{"compound": "Ga2TeSe", "space_group": "P-3m1, trigonal", "system": "uniaxial strain ∥ [1-100]: -0.75%", "method": "PBE+D3(BJ)", "average volume per atom [Å³/atom]": 27.1}
{"compound": "SmCo4B", "space_group": "P6/mmm", "method": "PBE", "average volume per atom [Å³/atom]": 12.6}
{"compound": "hawleyite (CdS)", "expt.": "volume 24.81 Å³/atom (diffraction)", "method": "MS2", "average volume per atom [Å³/atom]": 25.3}
{"compound": "Al2PCl", "space_group": "R-3m, rhombohedral", "method": "PBEsol", "average volume per atom [Å³/atom]": 18.9}
{"compound": "zirconium titanium oxide (ZrTiO4)", "space_group": "C2/m, monoclinic", "method": "MACE-MPA-0+D3(BJ) (machine-learned potential)", "average volume per atom [Å³/atom]": 13.6}
{"compound": "BP", "space_group": "P-6m2", "system": "-1% biaxial strain in the (0001) plane", "expt.": "unstrained BP (F-43m): volume 11.77 Å³/atom (diffraction)", "method": "rev-vdW-DF2", "average volume per atom [Å³/atom]": 15.6}
{"compound": "potassium lithium sulfide (KLiS2)", "space_group": "P63/mmc, hexagonal", "method": "PBEsol", "average volume per atom [Å³/atom]": 23.2}
{"compound": "TaSiCSn", "space_group": "P3m1, trigonal", "system": "pressure: 10 GPa", "method": "CHGNet 0.3.0 (machine-learned potential)", "average volume per atom [Å³/atom]": 16.0}
{"compound": "zinc cadmium sulfide (ZnCd3S4)", "space_group": "Cm, monoclinic", "system": "uniaxial strain ∥ [001]: +3%", "method": "PET-OMat-S (machine-learned potential)", "average volume per atom [Å³/atom]": 24.8}
{"compound": "intermetallic Ti2PtCu", "space_group": "P4/mmm, tetragonal", "method": "PET-OMat-S (machine-learned potential)", "average volume per atom [Å³/atom]": 15.2}
{"compound": "intermetallic YPb2", "space_group": "P6/mmm, hexagonal", "expt.": "YPb2 (Cmcm): volume 27.77 Å³/atom (diffraction)", "method": "BLYP", "average volume per atom [Å³/atom]": 32.5}
{"compound": "intermetallic Nb3Mn2Al13", "space_group": "Cmmm, orthorhombic", "method": "PBE", "average volume per atom [Å³/atom]": 15.4}